First-principles data

| crystal | symmetry | system | measured | theory | remark | result |
|---|---|---|---|---|---|---|
| Y<sub>4</sub>C<sub>7</sub> | P2<sub>1</sub>/c | - | - | r²SCAN | - | formation energy -0.4 eV/atom |
| Sr4PtO6 | R-3c | holes | - | HSE06+SOC | The holes are so heavy that they may hop rather than move in bands, which the calculation assumes | Seebeck coefficient at 600 K (doping 1e+18 per cm³) 787 μV/K; Seebeck coefficient at 600 K (doping 1e+19 per cm³) 589 μV/K; Seebeck coefficient at 600 K (doping 1e+20 per cm³) 390 μV/K; Seebeck coefficient at 600 K (doping 1e+21 per cm³) 188 μV/K |
| K2Ti4O9 | C2/m | at 600 K | - | r²SCAN | - | lattice thermal conductivity 1.8 W/(m K); isotopically pure lattice thermal conductivity 1.8 W/(m K); lattice thermal conductivity in 100 nm grains 1.7 W/(m K); lattice thermal diffusivity 0.61 mm²/s; isochoric heat capacity 2.88 MJ/(m³ K); heat capacity weighted anharmonic linewidth percent of frequency 6.4 |
| Cd4TeSe3 | Pmm2 | holes | - | r²SCAN+SOC | The undoped crystal's own electrons and holes change the coefficient by 10 μV/K or more up to 10¹⁸ per cm³ at 900 K, and the second set's often at heavier doping and lower temperature too. Those values hang on the gap, and on giving electrons and holes the same relaxation time. r2SCAN usually makes a gap too narrow. HSE06 gives these bands a gap of 1.16 eV | Seebeck coefficient at 900 K (doping 1e+18 per cm³) 438 μV/K; Seebeck coefficient at 900 K (doping 1e+19 per cm³) 434 μV/K; Seebeck coefficient at 900 K (doping 1e+20 per cm³) 246 μV/K; Seebeck coefficient at 900 K (doping 1e+21 per cm³) 92 μV/K |
| KTbGeS4 | P21 | at 300 K | - | r²SCAN+rVV10 | - | median speed (heat carriers along the best direction) 1.8 km/s; median lifetime (heat carriers along the best direction) 8.2 ps |
| Ba<sub>2</sub>CrTaO<sub>6</sub> | P6<sub>3</sub>/mmc | temp. 600 K | - | r²SCAN+U | - | lattice thermal conductivity (a) 3.1 W/(m K); lattice thermal conductivity (b) 3.1 W/(m K); lattice thermal conductivity (c) 3.0 W/(m K) |
| NdP<sub>5</sub> | P2<sub>1</sub>/m | - | - | r²SCAN | - | rms displacement along one axis at 298 K (Nd) 0.084 Å; rms displacement along one axis at 298 K (P) 0.090 Å |
| GaPSe<sub>2</sub>S<sub>2</sub> | P1 | - | - | r²SCAN and r²SCAN+rVV10 | signs depend on the cell's orientation | electrons' part of the Pockels coefficient (r41) -3.38 pm/V; electrons' part of the Pockels coefficient (r52) -3.40 pm/V; electrons' part of the Pockels coefficient (r63) -3.54 pm/V; electrons' part of the Pockels coefficient (r51) 2.06 pm/V; electrons' part of the Pockels coefficient (r13) 2.15 pm/V; electrons' part of the Pockels coefficient (r11) -1.69 pm/V |
| AlSiP | R3m | electrons | - | r²SCAN+SOC | - | Seebeck coefficient at 600 K (doping 1e+18 per cm³) -651 μV/K; Seebeck coefficient at 600 K (doping 1e+19 per cm³) -453 μV/K; Seebeck coefficient at 600 K (doping 1e+20 per cm³) -259 μV/K; Seebeck coefficient at 600 K (doping 1e+21 per cm³) -85 μV/K |
| ZnN<sub>4</sub>H<sub>8</sub>Cl<sub>2</sub> | C2/m | - | - | r²SCAN+rVV10 | - | rms displacement at 298 K (H, a) 0.204 Å; rms displacement at 298 K (H, b) 0.200 Å; rms displacement at 298 K (H, c) 0.175 Å; rms displacement at 298 K (Cl, a) 0.118 Å; rms displacement at 298 K (Cl, b) 0.139 Å; rms displacement at 298 K (Cl, c) 0.131 Å |
| K<sub>2</sub>Mo<sub>2</sub>O<sub>7</sub> | P-1 | - | - | r²SCAN | - | isochoric specific heat at 298 K 0.551 J/(g K) |
| In<sub>2</sub>CrSbO<sub>8</sub> | Cmmm | - | - | r²SCAN+U | - | nearest neighbours (Cr–O) 1.79 Å; nearest neighbours (Sb–O) 1.93 Å; nearest neighbours (In–O) 2.10 Å |
| VO(PO4) | P4/n | - | - | r²SCAN+rVV10 | - | nearest neighbours (P–O) 1.53 Å; nearest neighbours (V–O) 1.58 Å |
| Sr<sub>5</sub>Ir<sub>3</sub>O<sub>12</sub> | P-62m | - | - | r²SCAN | without LO-TO splitting | highest zone-center phonon 652 cm-1 |
| wurtzite ZnSe | P6<sub>3</sub>mc | - | - | r²SCAN | - | thermal pressure at 300 K (a) 1.6 MPa/K; thermal pressure at 300 K (b) 1.6 MPa/K; thermal pressure at 300 K (c) 1.5 MPa/K |
| Na<sub>2</sub>PtTeO<sub>6</sub> | P-31c | temp. 600 K | - | r²SCAN | - | frequency below which heat is carried (50%) 80 cm-1; frequency below which heat is carried (90%) 145 cm-1 |
| AlPSe<sub>2</sub>S<sub>2</sub> | P222 | - | - | r²SCAN | - | refractive indices for light polarised (along a) 2.067; refractive indices for light polarised (along b) 2.132; refractive indices for light polarised (along c) 2.005 |
| gamma-Hf(H<sub>2</sub>PO<sub>4</sub>)(PO<sub>4</sub>)·2H<sub>2</sub>O | - | - | - | r²SCAN and r²SCAN+rVV10 | - | electronic permittivity 2.46; ionic permittivity 4.36; refractive index 1.57; birefringence 0.052; reflectance below the gap 0.049; electronic polarisability 16.5 Å³ per formula unit |
| La<sub>3</sub>CrWO<sub>6</sub>S<sub>3</sub> | P6<sub>3</sub>/m | temp. 300 K | - | r²SCAN | - | cubic forces at classical thermal displacements percent of harmonic 15; four phonon percent of heat carrying phonons scattering 6; tunnelling percent of conductivity 9 |
| Ca2TiSiO6 | Fm-3m | electrons | - | r²SCAN+SOC | - | highest power factor over relaxation time (300 K) 25 ×10¹⁰ W/(m K² s); highest power factor over relaxation time (600 K) 58 ×10¹⁰ W/(m K² s); highest power factor over relaxation time (900 K) 77 ×10¹⁰ W/(m K² s) |
| Sr3Ag2Sc2O5S2 | I4/mmm | electrons | - | r²SCAN+SOC | - | Seebeck coefficient at 300 K (doping 1e+18 per cm³) -416 μV/K; Seebeck coefficient at 300 K (doping 1e+19 per cm³) -226 μV/K; Seebeck coefficient at 300 K (doping 1e+20 per cm³) -80 μV/K |
| SrVO(PO4) | C2/c | - | - | r²SCAN+U | - | mean phonon frequency (Sr) 139 cm-1; mean phonon frequency (V) 281 cm-1; mean phonon frequency (P) 636 cm-1; mean phonon frequency (O) 486 cm-1 |
| CuAl | Pnma | - | CuAl (C2/m): resistivity = 8.7 μΩ cm (295 K) | r²SCAN | - | resistivity at 300 K (a) 7.1 μΩ cm; resistivity at 300 K (b) 5.8 μΩ cm; resistivity at 300 K (c) 5.8 μΩ cm |
| Pr<sub>2</sub>Fe<sub>2</sub>O<sub>3</sub>Se<sub>2</sub> | I4/mmm | - | - | r²SCAN and PBEsol+U | - | highest polar longitudinal frequency 543 cm-1 |